DFT results

DFT-r2SCAN gives MoCo (No. 123) a lowest zone-centre optic mode frequency (negative when imaginary) of 178.8 cm-1. DFT-PBEsol predicts that Cd4HgSe5 (P3m1) (P3m1 order with 10% unlike pairs) has a computed band gap E_g of 0.00 eV. DFT-PBEsol predicts that BiRu2AsO6 (No. 146) (biaxially strained by -0.5% in the (0001) plane) has a lattice strain perpendicular to the (0001) planes of 0.616 %. DFT-PBE predicts that ZrNiSi4 (No. 166) has a heat of formation of -0.39 eV per atom. Measurements on SrTiO3 (Pm-3m) find a volume of 11.91 Å³/atom (diffraction). DFT (LDA) gives cubic SrTiO3 (Pm-3m) a volume per atom of 11.4 A^3/atom. CHGNet 0.3.0 (machine-learned potential) gives Ni2MnIn (No. 225) a lowest zone-centre optic mode frequency (negative when imaginary) of 95.63 cm-1. In experiments on unstrained Fe0.5Pd0.5 (alloy, Fm-3m), the saturation moment per atom is 1.586 μB. DFT-PBEsol predicts that FePd (P63/mmc) (+1% biaxial strain in the (0001) plane) has a net magnetization of 1.59 μ_B/atom. SevenNet-l3i5 (machine-learned potential) predicts that Hf3Mo3C4Si2 (No. 164) (remark: without LO-TO splitting) has a highest optical phonon frequency at Γ of 619 cm-1. DFT-PBEsol gives breithauptite (nickel antimonide) (initialized in the P63/mmc phase) an average DOS within approximately ±0.2 eV of the Fermi level of 0.506 states/eV per atom, a Fermi velocity averaged over the Fermi surface of 6.123 10⁵ m/s, a G_H of 56.74 GPa, a VRH-averaged elastic modulus E of 148.4 GPa, a C11 of 196.6 GPa and a C12 of 104.7 GPa. DFT-HSE06 gives ordered Sc0.5In0.25Al0.25N (No. 10) a computed band gap E_g of 2.63 eV. rev-vdW-DF2 gives SnZnSe2 (P4mm) (remark: without LO-TO splitting) a highest optical phonon frequency at Γ of 190 cm-1. SevenNet-l3i5 (machine-learned potential) gives LiPtGa2 (No. 225) a heat of formation of -0.62 eV per atom.